Calculated properties

Ge3 Pd3 Pt1 Si1 (Pm) by GGA-PBEsol (remark: doubtful: it includes the strain energy of another functional's geometry) -> E_f -0.53 eV per atom
MgZnF4 (Cmmm), -2.25% biaxial strain in the (001) plane, other dimensions held by revPBE -> calculated E_g^dir 5.069 eV
tetragonal ZrO2, -1.5% (001) biaxial strain by rev-vdW-DF2 -> average volume per atom 11.2 Å3/atom; vs experiment: unstrained ZrO2 (P42/nmc): volume = 11.13 Å³/atom (diffraction)
SmLaRh2Cu2 (Imm2) by PET-OMat-S (machine-learned potential) -> bulk modulus B 104 GPa
C8 Si7 Zr1 (P3m1) by GFN1-xTB (tight binding) -> electron effective mass m* 1.70 m_e
InBNP (P3m1) by GGA-PBEsol -> average volume per atom 13.7 Å3/atom
alpha-CsCl (Pm-3m), at 2 GPa by GGA-PBEsol -> low-frequency dielectric constant 6.8; vs experiment: CsCl (Pm-3m) at ambient pressure: static permittivity = 7.2
Ga1 P1 (P63/mmc) by GFN1-xTB (tight binding) (remark: doubtful: it relaxed to a cell whose proportions differ from the given one's by over 8%) -> average volume per atom 30.8 Å3/atom; vs experiment: Ga1 P1 (F-43m): volume = 20.24 Å³/atom (diffraction)
Li2 Se2 V1 (Fmm2), -2% (001) biaxial strain by GGA-PBEsol -> calculated E_g 0.00 eV
B2 DyAl by PBEsol+U -> magnetic moment per atom 2.31 μ_B/atom
Cs2HgF4 (I4/mmm), at 2 GPa by MACE-MPA-0 (machine-learned potential) -> average volume per atom 22.2 Å3/atom
La2 S1 Se2 (P-6m2), -1% (10-10) biaxial strain by GGA-PBE (remark: without LO-TO splitting) -> ω_max(Γ) 306 cm-1
Co1 Si4 V1 (R-3m) by GGA-PBEsol -> crystal density 4.504 g/cc, mean distance to the closest neighbouring atom 2.313 angstrom, a 3.590 angstrom, c lattice constant 22.02 angstrom, mean V-site bond distance (CN = 8) 2.553 angstrom
Bi1 Na1 Tl2 (Fm-3m) by PW91 (remark: doubtful: differences from other cells or methods may come from unequal k-meshes, smearings or other settings) -> lowest q = 0 optical phonon frequency ν_opt (minus sign if imaginary) 59.32 cm-1
Ba1 O6 Pb1 Sn2 (P4/mmm) by MACE-MPA-0 (machine-learned potential) (remark: without LO-TO splitting) -> ω_max(Γ) 664 cm-1
Al1 C1 Ta1 Ti1 (R3m), at the lattice parameters of TiTaCSi by GGA-PBE -> mean distance to the closest neighbouring atom 2.284 angstrom, mean Al-site bond distance (CN = 12) 2.934 angstrom
Al2 As4 Bi1 Ga3 (R3m) by GGA-PBE -> lowest q = 0 optical phonon frequency ν_opt (minus sign if imaginary) 30.69 cm-1
O8 Sn3 Ti1 (I-42m) by GGA-PBEsol -> low-frequency dielectric constant 122.5
Cd1 Ge1 S2 (P4/mmm) by rVV10 -> crystal density 4.934 g/cc, mean distance to the closest neighbouring atom 2.757 angstrom, a 3.900 angstrom, c lattice constant 5.514 angstrom, mean Ge-site bond distance (CN = 6) 2.757 angstrom
Bi1 Sb1 Te3 (Cm) by PBE+D3(BJ) (remark: doubtful) -> electronic density of states near the Fermi level (within about 0.2 eV) 0.047 states/eV per atom
GeSi3 (P3) by LDA -> hole effective mass (harmonic mean over directions) 0.202 m_e
P3 Sn4 (R-3m), -0.75% strain applied along the [11-20] axis by rev-vdW-DF2 -> average volume per atom 24.8 Å3/atom
ordered Sc0.5Al0.5N (R3m), +1.5% (10-10) biaxial strain by PET-OMat-S (machine-learned potential) -> strain-induced change in total energy 5.405 meV atom⁻¹, mean in-plane normal stress in the tension-positive convention 4.452 GPa
TiMoN2 (P-3m1) by WC -> ⟨v_F⟩ 3.755 10⁵ m/s